Compound, Symmetry, Case, Functional, Remark, Result, expt.
antifluorite Na2O, -, pressure: 5 GPa, PBEsol, -, calculated band gap 2.28 eV, -
CsCl-type CoAl, -, "+2.25% [110] uniaxial strain, lateral dimensions fixed", PBEsol, doubtful, mean Fermi velocity 2.865 10⁵ m/s, -
white tin (Sn), -, -, WC, -, volume 27.5 Å³/atom, volume = 27.05 Å³/atom (diffraction)
B6P, No. 166, "+2.4% (0001) biaxial strain, out-of-plane dimension fixed", vdW-DF-C09, -, mean electron effective mass 0.38 m_e, -
ordered Al0.5In0.5, No. 123, -, PBEsol, -, volume 21.2 Å³/atom, -
rock-salt ZrN, Fm-3m, -, PBEsol, without LO-TO splitting, highest zone-center phonon frequency 501 cm-1, -
Al, No. 225, ε_biax = +1.6% in the (111) plane, PBE, -, "resistivity times mean free path, ρλ (in the basal plane) 4.903 10⁻¹⁶ Ω m²; resistivity times mean free path, ρλ (along c) 5.293 10⁻¹⁶ Ω m²", -
rock-salt YS, -, ε_biax = +1.6% in the (001) plane, r²SCAN, -, volume 21.7 Å³/atom, unstrained YS (Fm-3m): volume = 20.65 Å³/atom (diffraction)